Simulation summary

1. Cu3Sn2Pb (R32), on the lattice of Ir3Sn2Pb: DFT-LDA (remark: doubtful) density of states within about 0.4 eV of the Fermi level 0.350 states/eV per atom
2. ordered Ga<sub>0.5</sub>Al<sub>0.5</sub>N (R3m, No. 160), (10-10)-plane biaxial strain: +2%: r2SCAN meta-GGA lowest optical phonon at the zone centre (negative if imaginary) 115.5 cm⁻¹, mean electronic relative permittivity 4.896, long-wavelength refractive index (mean over directions) 2.213 [observed: Ga0.5Al0.5N (alloy, P63mc): electronic permittivity 4.4 (film, in the basal plane, infrared ellipsometry)]
3. AlN<sub>4</sub>Sc<sub>2</sub>Y (P3m1, No. 156): LDA+SOC electron effective mass 0.37 m_e
4. ordered Hg<sub>0.75</sub>Mg<sub>0.25</sub>S<sub>0.5</sub>Se<sub>0.5</sub> (Cmm2, No. 35): PET-OMAD-S (machine-learned potential) (remark: without LO-TO splitting) highest zone-center phonon 329 cm-1
5. MoPt (Pmma), -0.5% uniaxial strain along [001]: OFR2 volume 14.9 Å³/atom
6. Cd2SSe (P63mc): HSE06 hybrid DFT calculated smallest direct gap 1.689 eV
7. NiO<sub>6</sub>Sn<sub>2</sub>Zn (R3, No. 146): GGA-PBEsol elastic constant C44 53.84 GPa, largest spin moment on one atom 1.570 μB, Poisson's ratio (Hill average) 0.335, longitudinal speed of sound in a polycrystal 6.158 km/s, transverse speed of sound in a polycrystal 3.069 km/s, elastic Debye temperature 458.3 K
8. CGa<sub>2</sub>S (I-42d, No. 122), (100)-plane biaxial strain: -3.6%: HSE06 hybrid DFT calculated smallest direct gap 2.229 eV